VASP (PBEsol) run on aluminum-doped 4H-SiC with a doping concentration of 10^18.25 cm⁻³, annealed at 1200 °C after growth at 1300 °C, an anion share of 1 and a hydrogen pressure of 10^−1 bar (remark: hydrogen from H2 or its compound with the anion, whichever gives it the lower chemical potential) finished: log10 of the p-type carrier density in 1/cm³ = 17.64, chemical-potential supersaturation = -0.796 eV
r2SCAN+rVV10 run on BaInGeH (P3̄m1, no. 164) finished: net magnetization = 0.00 μB/atom
r2SCAN run on lithium thorium nitride Li₂ThN₂ (P3̄m1, no. 164), (011̄3) facet finished: specific surface energy = 0.98 J/m^2
r2SCAN run on Ca2SmIr2 (C2/m) finished: volumetric mass density = 8.11 g/cm3, energy above the convex hull of competing phases = 63 meV per atom, density of states at the Fermi level = 0.48 per eV per atom
VASP (HSE06 on PBE+U geometries) run on C in 4 nm of Ga18In18N36 finished: defect level (VBM = 0) = 0.8991 eV, log10 of the Shockley–Read–Hall lifetime = -9.05 s, internal quantum efficiency at 1000 A/cm² = 8.15 %
HSE06 run on calcium antimonide (Pnma, no. 62) finished: theoretical minimum vertical gap between the valence and conduction bands = 1.34 eV
r2SCAN+D4 run on yttrium bromide (R3̄, no. 148) finished: E_form = -2.15 eV per atom; vs measured: formation enthalpy -845.6 kJ/mol (298 K, solution calorimetry in 4 N HX)
GW (G₀W₀@r2SCAN) run on TlIF₆ (R3̄, no. 148), start: r²SCAN finished: theoretical bandgap energy = 6.49 eV